First-principles data

compound, space group, system, theory, remark, atomic volume [Å³/atom], lab value
Fe, Fm-3m, -, GGA-PBE, doubtful, 10, "Fe (Im-3m): volume 11.64 Å³/atom (10 K, diffraction)"
CdSn2ZnO4, Imm2, at 3 GPa, rev-vdW-DF2, -, 16, -
SnZr₂HfO₈, "I4̄, tetragonal", -, GGA-PBEsol, -, 11, -
MnCdSe₂, "R3̄m, rhombohedral", +2.4% (0001) biaxial strain, GGA-PBEsol, -, 21, -